DFT-PBE gives a substitutional Al impurity at the Cd site (Al_Cd) in Mg₂CdPAs (#156) (site fraction 1/6) a cell length a of 4.245 Å, a c of 6.784 Å, an avg. dopant–NN distance (4 neighbors) of 2.486 Å and a relative change in mean atomic volume of -0.374 %.

DFT-PBE predicts that a substitutional Ga impurity at the Si site (Ga_Si) in zincblende SiGe (site fraction 1/16) has a cell length a of 5.606 Å, an avg. dopant–NN distance (4 neighbors) of 2.454 Å and a relative change in mean atomic volume of 0.476 %.

DFT-PBE gives a substitutional Ti impurity at the Al site (Ti_Al) in YInAlN₃ (#156) (site fraction 1/9) a cell length a of 3.263 Å, a c of 7.892 Å, an avg. dopant–NN distance (6 neighbors) of 2.209 Å and a relative change in mean atomic volume of 0.300 %.

DFT-PBE gives zinc-blende BP (F-43m) a cell length a of 4.547 Å, a ρ of 2.953 g/cm3, a mean NN distance of 1.969 Å and a minimum nearest-neighbour distance of 1.969 Å. As measured, BP (F-43m) has a = 4.538 Å and a density of 2.9 g/cm³.

DFT-PBEsol gives Cu2GaAlO4 (P-3m1) (under -3% of biaxial strain in the (0001) plane) a cell length a of 2.824 Å and a c of 11.50 Å.

DFT-PBEsol predicts that a substitutional Sn impurity at the In site (Sn_In) (site 1 of 2) in InGaP₂ (#160) (site fraction 1/8) has a cell length a of 4.011 Å, a c of 39.45 Å, an avg. dopant–NN distance (4 neighbors) of 2.532 Å and a relative change in mean atomic volume of 0.844 %.

DFT-PBEsol gives Ga₃Al₃P₄Sb₂ (#25) a cell length a of 4.009 Å, a lattice constant b of 12.04 Å and a c of 5.669 Å.

rVV10 predicts that a substitutional As impurity at the S site (As_S) in TlGaSSe (#187) (site fraction 1/8) has a cell length a of 3.961 Å, a c of 16.02 Å, an avg. dopant–NN distance (3 neighbors) of 2.512 Å and a relative change in mean atomic volume of 0.191 %.

r2SCAN+rVV10 predicts that a substitutional As impurity at the Te site (As_Te) (site 3 of 4) in W₃MoSe₄Te₄ (#6) (site fraction 1/8) has a cell length a of 6.108 Å, a lattice constant b of 3.392 Å, a c of 13.68 Å, an avg. dopant–NN distance (3 neighbors) of 2.607 Å and a relative change in mean atomic volume of -3.891 %.

DFT-PBE predicts that Al2O3 (Pnnm) has a cell length a of 4.709 Å, a lattice constant b of 9.708 Å, a c of 3.024 Å, a ρ of 2.449 g/cm3, a mean NN distance of 1.736 Å and a minimum nearest-neighbour distance of 1.686 Å. In experiments on Al2O3 (corundum, R-3c), the density is 3.9 g/cm³ (sapphire).

rev-vdW-DF2 predicts that graphite (C) (P63/mmc) has a cell length a of 2.466 Å and a c of 6.613 Å. When it is measured, a = 2.461, c = 6.707 Å (graphite (A9)).

PBE+D3(BJ) predicts that a substitutional Sb impurity at the W site (Sb_W) in TaWS₄ (#187) (site fraction 1/4) has a cell length a of 3.308 Å, a c of 11.92 Å, an avg. dopant–NN distance (6 neighbors) of 2.572 Å and a relative change in mean atomic volume of 4.086 %.

DFT-PBEsol predicts that TiTaAlC (P-3m1) has a cell length a of 3.054 Å and a c of 13.76 Å.

DFT-PBEsol gives ZrTiO4 (I-4m2) (under -1% of biaxial strain in the (001) plane) a cell length a of 3.848 Å and a c of 10.29 Å.

r2SCAN+rVV10 predicts that Mo₂SBr₂ (#63) has a cell length a of 17.41 Å, a lattice constant b of 6.620 Å and a c of 11.97 Å. Measurements on Mo2SBr2 (Cmcm) find a = 17.27, b = 6.58, c = 11.9 Å (single crystal, 297 K, single-crystal X-ray diffraction, on the paper's own axes).

DFT-r2SCAN gives InGa3As4 (P-43m) a cell length a of 5.779 Å.